DFT-HSE06 gives a thin film exposing the (100) face of AlBiO3 (about 8 Å thick (on the ordered crystal's own axes), with La for the outermost Bi) an ionization potential of 6.28 eV. DFT-r2SCAN gives a neutral Pu_In center in InNi2Pu2 (space group P4/mbm, #127) (30-atom cell) (remark: not the ground state) a density of states within about 0.4 eV of the Fermi level of 1.454 states/eV per atom, a spin polarisation near the Fermi level of 62.41 %, a net spin moment of the cell of 67.06 μB and a largest spin moment on one atom of 5.538 μB. DFT-PBEsol predicts that a neutral V_Na center in B1 sodium hydride (54-atom cell, H-rich) has a defect formation energy of 2.66 eV. DFT-PBEsol gives the Ag4Sc(1 1 0) surface (space group I4/m, #87) (4.6 Å film) (remark: doubtful) a density of states within about 0.2 eV of the Fermi level of 0.575 states/eV per atom. DFT-HSE06 gives the (110) surface of Ge3Si (space group I-42d) (4.0 Å film, hydrogen-capped) a theoretical smallest direct gap of 2.793 eV and a surface energy relative to the bulk and H2 molecules of 0.233 J/m². PBEsol+U gives tetragonal scheelite bismuth vanadate a theoretical widest gap near the Fermi level of 2.477 eV and a theoretical gap between filled and empty levels of 2.477 eV. DFT-r2SCAN predicts that AgBC4N3P (space group R3m, #160) (remark: doubtful) has a hole mass (harmonic mean over directions) of 2.191 m_e. SevenNet-0 (machine-learned potential) predicts that CuInS3Sr (space group P21/m, #11) has a bulk modulus of 50 GPa. PET-MAD-S 1.6+D3(BJ) (machine-learned potential) predicts that Bi2Sb4S4Te5 (space group Cm) (remark: without LO-TO splitting) has a top optical phonon of 261 cm⁻¹. DFT-HSE06 predicts that the C4Cr2NbTa(11-20) surface (space group R-3m, #166) (6.1 Å film) has a work function of 4.19 eV. optB86b-vdW predicts that an Ir_Co center (site 1 of 2) in Al4Co2CuNi (space group Pmm2, #25) (1 in 8) has a density of states within about 0.4 eV of the Fermi level of 0.396 states/eV per atom. SOGGA gives lead hafnate (PbHfO3) (space group R-3, #148) a theoretical band gap of 2.94 eV. Experiment gives PbHfO3 (perovskite, Pbam) a band gap of 3.4 eV (optical measurement).